Computed values

F2 K4 Se2 Sr1 [P4/mmm, no. 123]
functional: LDA (VWN)
calculated bandgap: 1.05 eV

Al3 In1 N4 [P3m1, no. 156], under uniaxial strain of -1.2% in the [0001] direction
functional: HSE06@PBE
calculated bandgap: 2.69 eV

Li2MgSn [Fm-3m], on the lattice of Li2MgPb
functional: PBE
calculated bandgap: 0.00 eV

Mo1 Se4 W1 [P-6m2, no. 187], +2% (0001) biaxial strain
functional: r2SCAN
calculated bandgap: 0.80 eV
measured: Mo0.5W0.5Se2 (monolayer, P63/mmc): optical gap = 1.65 eV (monolayer, 12 K, photoluminescence)

hexagonal InGaO3 [P63/mmc, no. 194]
functional: r2SCAN
calculated bandgap: 2.17 eV
measured: InGaO3 (β-Ga2O3 type, C2/m): band gap = 3.3 eV (approximate)

strontium gallium tantalate [I4/m, no. 87]
functional: LDA
calculated bandgap: 4.07 eV

Al1 Fe6 Sb1 Zr4 [P-3m1, no. 164], ferromagnetic
functional: PBEsol
calculated bandgap: 0.00 eV

chalcopyrite silver aluminum telluride
functional: r2SCAN
calculated bandgap: 1.69 eV
measured: band gap = 2.35 eV

CsPbBrCl2 [P4/mmm], -2% biaxial strain in the (100) plane
functional: r2SCAN
calculated bandgap: 2.03 eV
measured: unstrained CsPbBrCl2 (alloy, Pnma): band gap = 2.88 eV

Cd2 Mg1 O3 [P3m1, no. 156], at p = 16 GPa
functional: GLLB-SC
calculated bandgap: 1.54 eV

Mo1 O8 V2, atomically thin sheet, uniaxial Δa/a0 = +1%, with a the shortest lattice vector
functional: HSE06
calculated bandgap: 2.49 eV

In2 N5 Sc3 [C2/m, no. 12]
functional: HSE06
calculated bandgap: 2.82 eV